First-principles data

With rev-vdW-DF2, we obtain for a freestanding sheet of BN (No. 187) (2 layers) a conduction-band effective mass of 0.95 m0.
With GGA-PBEsol, we obtain for the (101) surface of gamma-TiCu (P4/nmm) (13.8 Å film) (remark: doubtful: it includes the strain energy of another functional's geometry) a surface formation energy of 2.39 J/m².
When Zn2CaP2 (P-3m1) is measured, the ionisation energy is 5 eV (powder, photoelectron yield spectroscopy). Calculations on Zn2CaP2 (11-20) (No. 164) (4.0 Å film) with r²SCAN yield an ionization energy of 4.71 eV.
With LDA, we obtain for AlGa4PAs4 (100) (No. 119) (8.0 Å film) a conduction band minimum below the vacuum level of 4.34 eV.
Calculations on a neutral Sn vacancy (site 1 of 2) in AuSn2 (Pbca) (24-atom cell, Sn-rich) with LAK (remark: doubtful: it includes the strain energy of another functional's geometry) yield a defect formation enthalpy ΔH_f of -0.18 eV.
Measurements on GaN (P63mc) find a band gap of 3.4 eV (2H). With HSE06@PBE, we obtain for wurtzite GaN (P63mc) a calculated energy gap of 3.20 eV.
With PET-OMAD-S (machine-learned potential), we obtain for Sn2GeSi (No. 166) a ΔH_f of 0.13 eV/atom.
Calculations on Au on the Co site (Au(Co)) (next to 6 Co and 6 Cu) in AgCuCo2 (No. 187) (25% Au) with AM05 yield an electronic DOS in a window of about ±0.4 eV centered on the Fermi energy of 0.982 states/eV per atom, a spin polarization near the Fermi level of -66.26 % and a maximum atom-resolved spin moment of 1.692 μ_B.
With rVV10, we obtain for a freestanding sheet of MnPS3 (No. 12) (2 layers) (remark: not the ground state) a magnetization M of 1.00 μB per atom.
Calculations on Sn8AuPd (010) (No. 21) (17.3 Å film) with MACE-MPA-0 (machine-learned potential) yield a surface formation energy of 0.35 J/m².
With GGA-PBE, we obtain for BeLiAs (100) (No. 129) (5.6 Å film) a mean nearest-neighbour (NN) spacing of 2.362 Å, a distance between the top and bottom atomic planes of the slab of 4.085 Å and a shortest interatomic distance d_min of 2.186 Å.
With MACE-MPA-0 (machine-learned potential), we obtain for Al2Ga4P3Sb2As (No. 8) a longitudinal sound velocity v_l (polycrystalline) of 5.236 km/s, a transverse elastic wave velocity in the polycrystal of 2.879 km/s and a Θ_D (elastic) of 330.7 K.